Calculated properties

compound & space group & system & method & remark & result & observed \\
\hline
RuB2-type OsB2 & - & neutral osmium vacancy (VOs), calculated in a cell of 24 atoms & WC & - & DOS within ~0.4 eV of E_F 0.242 states/eV per atom & - \\
Ga2NP & P-4m2 & O substituting for N, 1 in 8 & PBE+D4 & doubtful: it includes the strain energy of another functional's geometry & substitution energy -1.8 eV & - \\
D022 TaAl3 & I4/mmm & (100) surface, 9.7 Å film & rSCAN & - & DOS within ~0.2 eV of E_F 0.408 states/eV per atom & - \\
Sc4AlInN6 & Pmmn & - & PET-MAD-S 1.6 (machine-learned potential) & - & heat of formation -1.6 eV/atom & - \\
Sc3InGaN5 & R3m & - & SevenNet-0 (machine-learned potential) & - & heat of formation -1.1 eV/atom & - \\
IrO2 & P4_2/mnm & neutral boron at an interstitial site (B_i), calculated in a cell of 24 atoms & optB88-vdW & - & DOS within ~0.4 eV of E_F 0.402 states/eV per atom & - \\
TaInPI & P3m1 & - & rev-vdW-DF2 & - & heat of formation -0.3 eV/atom & - \\
RuRh & P-6m2 & (11-20) slab, film thickness 8.1 Å & PET-MAD-S 1.6 (machine-learned potential) & - & specific surface energy 3.0 J/m^2 & - \\
2H-AlN & - & (10-10) slab, film thickness 5.4 Å & PBE0@PBE & - & electron affinity χ 2.5 eV & AlN (P63mc): electron affinity = 1.9 eV \\
Zn2SeTe & R3m & (11-20) surface, 6.2 Å film & PBEsol & - & mean nearest-neighbour (NN) spacing 2.446 Å; separation of the film's two opposite outermost atomic planes 4.688 Å; minimum atomic pair distance r_min 2.375 Å & - \\
CSi3 & R3m & - & PET-OMat-S (machine-learned potential) & - & mean atomic volume 15 A^3/atom & - \\
Nb2C & Pnma & (100) surface, 10.9 Å film & optB88-vdW & doubtful: it includes the strain energy of another functional's geometry & specific surface energy 3.2 J/m^2 & - \\
PdNiTe4 & C2/m & (010) slab, film thickness 4.0 Å & PBE & - & DOS within ~0.2 eV of E_F 0.652 states/eV per atom & - \\
Cs2BrCl & R-3m & (11-20) slab, film thickness 5.0 Å & LAK & - & electron affinity χ 1.0 eV & - \\
Ga2YInAl2N6 & Cm & - & PBEsol & - & avg. distance from In to its 6 NNs 2.270 Å; avg. distance from Y to its 6 NNs 2.309 Å & - \\
InGa3S6 & R3 & zinc dopant on an indium site (ZnIn), on 1 of 4 sublattice sites & PBE & - & a 6.295 Å; c 17.05 Å; average distance from the impurity site to the 6 nearest atoms 2.574 Å; ΔV_atom/V_atom -1.136 % & - \\
NaCuSe & P4/nmm & (100) slab, film thickness 4.0 Å & SevenNet-l3i5 (machine-learned potential) & - & specific surface energy 0.3 J/m^2 & - \\
LiMnO2 & P2/c & cobalt dopant on a manganese site (CoMn), on 1 of 8 sublattice sites & revPBE & - & total spin moment per cell 2 μ_B; maximum spin magnetic moment on a single atom 3.343 μ_B & - \\
SrSnP & P4/nmm & (100) surface, 6.5 Å film & r2SCAN & - & vacuum work function 3.3 eV & - \\
KF & Fm-3m & (110) slab, film thickness 9.4 Å & PBE+D3(BJ) & doubtful: it includes the strain energy of another functional's geometry & specific surface energy 0.6 J/m^2 & - \\
L10 NiCu & P4/mmm & (110) surface, 13.8 Å film & MEAM (force field) & - & specific surface energy 1.6 J/m^2 & - \\
Ga4N3As & Cm & - & LAK & doubtful: it includes the strain energy of another functional's geometry & heat of formation -0.3 eV/atom & - \\
β-TaNO & P2_1/c & (001) slab, film thickness 5.1 Å & PBEsol & - & IP 6.9 eV & - \\
InGaSb2 & P3m1 & - & PET-OMAD-S (machine-learned potential) & - & elastic constant C44 18.65 GPa; Poisson's ratio (Voigt–Reuss–Hill average) 0.291; Vickers hardness predicted by an empirical model 3.196 GPa; aggregate compressional wave velocity V_P 3.573 km/s; polycrystalline transverse sound velocity 1.938 km/s; Θ_D (elastic) 203.8 K & - \\
CsCNS & Pnma & - & PBEsol & - & a 7.944 Å; unit cell dimension b 6.244 Å; c 8.263 Å & a = 7.978, b = 6.332, c = 8.332 Å (diffraction, on the paper's own axes) \\
rock-salt PbTe & - & (001) slab, film thickness 19.7 Å & r2SCAN+rVV10 & - & electron affinity χ 3.6 eV & PbTe (cubic, Fm-3m): electron affinity = 4.6 eV (298 K) \\
ScAlO3 & R-3c & - & PBE & - & direction-averaged optical dielectric constant 4.590; mean long-wavelength refractive index 2.142; double refraction (n_e − n_o) -0.087 & - \\
GaAlAs2 & P3m1 & magnesium dopant on an aluminum site (MgAl) (site 2 of 2), on 1 of 8 sublattice sites & PBEsol & - & substitution energy 0.7 eV & - \\
Ba2LaCu3O6 & P4/mmm & - & LAK & doubtful & DOS within ~0.4 eV of E_F 0.234 states/eV per atom & - \\
LiPdGaCl6 & P-31c & - & PBEsol & - & DOS within ~0.4 eV of E_F 0.483 states/eV per atom & - \\
Si2GeC & P-4m2 & - & PBEsol & - & mean atomic volume 15 A^3/atom & - \\
CrSn2 & - & (0001)-oriented film, thickness ≈ 10 Å & PBEsol & - & DOS within ~0.2 eV of E_F 0.806 states/eV per atom; degree of spin polarisation around E_F 5.15 %; maximum spin magnetic moment on a single atom 3.361 μ_B & - \\